Computed values

We ran rSCAN on AgLaO3 (Pm-3m, cubic) (5 GPa) and found that its mean atomic volume is 13.0 Å³ per atom.
We ran DFT (PBEsol) on rutile O2Ti (sheared by +3% between the [001] and [100] axes) and found that its orientationally averaged effective hole mass (harmonic average) is 3.011 m_0, its E_strained − E_unstrained is 3.461 meV atom⁻¹ and its shearing stress is 3.573 GPa. In experiments on unstrained O2Ti (anatase, I41/amd), the hole mass is 0.8 m_e.
When Ag3Pd3Sb2 (I-4m2, tetragonal) is calculated with MACE-MPA-0 (machine-learned potential), the elastic stiffness c44 is 27.56 GPa.
We ran DFT (PBEsol) on CaS3 (Pmm2, orthorhombic) and found that its mean atomic volume is 20.8 Å³ per atom.
We ran DFT (PBEsol) on SZn (F-43m, cubic) (with the lattice vectors of ZnSe) and found that its static dielectric constant is 11.8. As measured, unstrained SZn (F-43m) has a static permittivity of 8.9 (300 K, oscillator fit to infrared reflectivity).
When brownmillerite In2O5Sr2 (Ima2, orthorhombic) (-0.8% [100] uniaxial strain) is calculated with r2SCAN meta-GGA, the a is 15.76 Å, the unit-cell edge length b is 6.098 Å, the c is 5.860 Å, the calculated density is 5.718 g/cm3, the mean NN distance is 2.168 Å and the shortest bond length from Sr to its first coordination sphere is 2.481 Å. When In2O5Sr2 (Ima2) is measured, a = 15.84, b = 6.049, c = 5.81 Å (diffraction, on the paper's own axes).
When CuF8MnRb4 (I4/mcm, tetragonal) is calculated with PBE+U, the total magnetic moment per atom is 0.43 μB/atom.
When TiSn3S6Se2 (Cm) (+2.4% biaxial strain in the (001) plane) is calculated with PET-MAD-S 1.6+D3(BJ) (machine-learned potential), the E_strained − E_unstrained is 8.262 meV atom⁻¹ and the avg. in-plane stress (+ = tension) is 2.295 GPa.
When Fe7Mn4TmV (Imm2, orthorhombic) is calculated with DFT (PBE), the ΔEf is -0.02 eV atom⁻¹.
We ran HSE06 hybrid DFT on a freestanding sheet of GaInSSe and found that its calculated bandgap energy is 2.93 eV.
We ran DFT (PBEsol) on B4CdH16Mn (Cmm2, orthorhombic) (with the lattice vectors of MgCdB4H16) and found that its mean NN distance is 1.305 Å and its ⟨dNN⟩ (Mn site, 12-fold coordination) is 2.189 Å.
We ran PBE+D3(BJ) on S5Se3W4 (P3m1, trigonal) (-2% equibiaxial strain in (0001)) and found that its mean atomic volume is 17.7 Å³ per atom.
When LiSbO2 (Pmma) (+1% biaxial strain in the (001) plane) is calculated with DFT-LDA (remark: doubtful: it relaxed to a cell whose proportions differ from the given one's by over 8%), the E_strained − E_unstrained is 1.561 meV atom⁻¹ and the avg. in-plane stress (+ = tension) is 1.976 GPa.
When AlGa2N3 (Immm, orthorhombic) (-0.5% [001] uniaxial strain) is calculated with r2SCAN meta-GGA, the a is 2.943 Å, the unit-cell edge length b is 4.175 Å, the c is 8.796 Å, the calculated density is 6.405 g/cm3, the mean NN distance is 2.059 Å and the shortest bond length from N to its first coordination sphere is 2.041 Å.
We ran GFN1-xTB (tight binding) on SnSi2 (Cm) and found that its mean atomic volume is 24.8 Å³ per atom.
We ran rigid-ion Morse (force field) on MgZnO2 (R3m) (+1% biaxial strain in the (0001) plane) and found that its lowest q = 0 optical phonon frequency ν_opt (minus sign if imaginary) is 117.3 cm-1.